With HSE06+D3(BJ), we obtain for C12H12N2Te2 (P-1, triclinic) (uniaxial [001] strain of +2.4%, laterally clamped) a calculated direct band gap of 2.154 eV and an orientationally averaged effective hole mass (harmonic average) of 1.369 m0. In the lab, unstrained CdSiAs2 (chalcopyrite, I-42d) shows a band gap of 1.55 eV. Calculations on chalcopyrite cadmium silicon diarsenide (uniaxial [001] strain of +2%, laterally clamped) with GLLB-SC yield a calculated direct band gap of 1.184 eV. When InSe (hexagonal layered) is measured, the smallest direct gap is 1.4 eV. Calculations on indium(II) selenide (Pnnm, orthorhombic) with HSE06 yield a calculated direct band gap of 1.747 eV and a median photon energy of the optical transitions of 3.834 eV. With HSE06+D3, we obtain for C3HBrTe3 (P21/c) (at 4 GPa) a calculated direct band gap of 1.455 eV. In the lab, unstrained HfO2 (monoclinic, P21/c) shows a smallest direct gap of 5.61 eV (powder, 300 K, diffuse reflectance). With HSE06, we obtain for hafnium dioxide (P4_2/nmc, tetragonal) (+1.5% [001]/[110] shear strain) a calculated direct band gap of 6.457 eV, an energy difference ΔE with respect to the unstrained lattice of 0.177 meV/atom and a shear component of the stress tensor of 0.346 GPa. With r²SCAN+D3(BJ), we obtain for C6H6O4 (P2_1, monoclinic) a calculated direct band gap of 3.704 eV. Calculations on MgCd2ZnS4 (P-42m, tetragonal) with LDA yield a calculated direct band gap of 1.682 eV. With r²SCAN+D3(BJ), we obtain for C26H16O2 (P2_1/c, monoclinic) (pressure: 1 GPa) a calculated direct band gap of 1.892 eV.